Calculated properties

According to DFT (PBE), TiGe (F-43m) has a volume of 25.0 Å³ per atom.
According to MACE-MPA-0 (machine-learned potential), ordered Hg0.5Zn0.5S (R3m, rhombohedral) has a volume of 23.5 Å³ per atom.
According to DFT-LDA, a sheet of CdCl2 (two layers, turned 180°, Cl over Cl) has an electron affinity of 4.62 eV.
At the HSE06+D3(BJ) level, a sheet of ordered In0.5Ga0.5S0.5Se0.5 (two layers, parallel, Se over In) shows a calculated minimum direct band gap of 2.168 eV.
When MoS2 (R3m) is measured, the volume is 17.61 Å³/atom (diffraction). According to PBE+D3(BJ), 3R-MoS2 (R3m, rhombohedral) has a volume of 17.2 Å³ per atom.
At the DFT (PBEsol) level, RuCo4 (C2/m, monoclinic) shows a density of states N(E) averaged over approximately E_F ± 0.4 eV of 1.468 states/eV per atom, a degree of spin polarisation around E_F of -19.98 % and a maximum spin magnetic moment on a single atom of 1.433 Bohr magnetons.
Experimentally, AlPO4 (P3121) has a volume of 12.89 Å³/atom (diffraction). According to DFT-LDA, low-cristobalite AlPO4 (C2221) has a volume of 14.3 Å³ per atom.
At the DFT (PBE) level, LaGdPt2Bi2 (P-4m2, tetragonal) (1 + 1 superlattice) shows an enthalpy of formation of -1.02 eV/atom.
At the DFT-LDA level, a sheet of CdInAlS4 (two layers, parallel, S over a deeper S) (remark: doubtful) shows an electron affinity of 4.45 eV.
According to DFT (PBE), ordered CdPbS0.5Se0.5Te (P1, triclinic) (2 + 2 superlattice) has an average distance from Cd to its 6 nearest neighbors of 3.088 Å.
At the PBE+D3(BJ) level, ZrSnSe2S2 (Pm) (1 + 1 superlattice) shows a volume of 24.0 Å³ per atom.
According to MACE-MPA-0+D3(BJ) (machine-learned potential), ordered Cd0.5Zn0.5Se0.5Te0.25S0.25 (P3m1, trigonal) (1 + 1 superlattice) has a volume of 26.3 Å³ per atom.
At the DFT (PBEsol) level, Cd2ZnSe3 (P3m1) shows an enthalpy of formation of -0.57 eV/atom.
At the DFT (PBEsol) level, LiGaSeS (P2/c) (2 + 2 superlattice) shows an electron effective mass of 0.37 m_0.
According to PBE+D3(BJ), a sheet of BiSbTe3 (two layers, turned 180°, Te over a deeper Te) has an E_vac − E_VBM of 4.79 eV.
According to DFT (PBE), Hf2CN (P4/mmm, tetragonal) (3 + 3 superlattice) (remark: doubtful: the k-mesh, or the interpolation on it, may be too coarse) has a density of states N(E) averaged over approximately E_F ± 0.4 eV of 0.228 states/eV per atom.
According to DFT-LDA, a sheet of Si3H (two layers, parallel, H over a hollow) has an E_vac − E_VBM of 4.74 eV.
According to DFT (PBEsol), Pd2CoNiGe2Si2 (Pm, monoclinic) (1 + 1 superlattice) has a theoretical density of 8.021 g/cm^3, a ⟨d_NN⟩ of 2.356 Å, a unit cell dimension a of 5.435 Å, a unit cell dimension b of 3.393 Å, a cell parameter along the c axis of 5.971 Å and a lattice parameter β (conventional cell) of 90.19 deg.
According to r2SCAN meta-GGA, Hf3Zr3C2N2 (Pm) (2 + 2 superlattice) (remark: doubtful: it includes the strain energy of another functional's geometry) has an enthalpy of formation of -1.25 eV/atom.
At the DFT (PBEsol) level, Ta2NbCrP4 (Pmn21) (2 + 2 superlattice) shows a density of states N(E) averaged over approximately E_F ± 0.4 eV of 0.388 states/eV per atom.
At the PW91 level, gamma-TiAl (1 + 1 superlattice) shows a ρλ along the c-axis of 10.40 10⁻¹⁶ Ω m².
At the r2SCAN meta-GGA level, ordered Mo0.5W0.5GeSi (Cmmm, orthorhombic) (1 + 1 superlattice) shows a volume of 14.2 Å³ per atom.
At the r2SCAN meta-GGA level, zinc-blende Si0.5Ge0.5 (1 + 1 superlattice) shows a volume of 21.3 Å³ per atom.
According to SevenNet-0 (machine-learned potential), Li2MgAg (Pmmm) (3 + 3 superlattice) has a volume of 18.2 Å³ per atom.
At the PBE0@PBE level, a sheet of BiSbSe2Te (two layers, turned 180°, Se over Te) shows a calculated minimum direct band gap of 1.589 eV.
According to r2SCAN meta-GGA, HfVAl2Sb2 (F222) (remark: doubtful: it includes the strain energy of another functional's geometry) has an enthalpy of formation of -0.13 eV/atom.
At the MACE-MPA-0 (machine-learned potential) level, ordered PbSnSTe0.5Se0.5 (Pmm2, orthorhombic) (1 + 1 superlattice) shows a volume of 30.1 Å³ per atom.
At the DFT (PBE) level, TaNbS2F4 (P4/mmm) (1 + 1 superlattice) shows a density of states N(E) averaged over approximately E_F ± 0.4 eV of 0.451 states/eV per atom.
At the PET-OMAD-S (machine-learned potential) level, NbWMo6 (Pmmm, orthorhombic) (2 + 2 superlattice) shows a volume of 15.6 Å³ per atom.
According to HSE06+D3(BJ), a sheet of Bi2S3 (two layers, turned 180°, S over S) has an E_vac − E_VBM of 6.69 eV.
At the r2SCAN meta-GGA level, Zr2CoP (P2_1/m, monoclinic) shows a density of states N(E) averaged over approximately E_F ± 0.4 eV of 0.747 states/eV per atom.
In experiments on Sb (R-3m), the volume is 30.21 Å³/atom (299 K, diffraction). At the SevenNet-0 (machine-learned potential) level, Sb (P6/mmm, hexagonal) shows a volume of 29.0 Å³ per atom.